First-principles data

According to r²SCAN+rVV10, RaHCl (P4/nmm) has a volume of 25.0 Å³/atom.

According to r2SCAN, Na3Fe2S4 (Pnma) has a volume of 20.7 Å³/atom. Experimentally, Na3Fe2S4 (Pnma) has a volume of 21.00 Å³/atom (diffraction).

At the r²SCAN+rVV10 level, Ag2HgAuCl6 (P1) shows a volume of 24.6 Å³/atom.

According to r2SCAN, LaWN3 (Pmc21) has a volume of 13.1 Å³/atom.

At the r²SCAN+rVV10 level, Li2PbSnBr6 (R3) shows a volume of 28.5 Å³/atom.

According to r²SCAN+rVV10, K2MgHfTe4 (P2/m) has a volume of 31.9 Å³/atom.

According to r2SCAN, Zr2TiN2 (C2/m) has a volume of 13.5 Å³/atom.

According to r2SCAN, Gd5Ru19P12 (P-62m) has a volume of 14.9 Å³/atom.

According to r2SCAN, La3Cu4Ga7 (C2/m) has a volume of 18.9 Å³/atom.

According to r²SCAN+U, InGaMo2O8 (P-3m1) has a volume of 16.6 Å³/atom.

At the r2SCAN level, Pd5Pt5In2 (C2/m) shows a volume of 15.7 Å³/atom.

At the r²SCAN+rVV10 level, LiLa2Te4 (P21/m) shows a volume of 30.7 Å³/atom.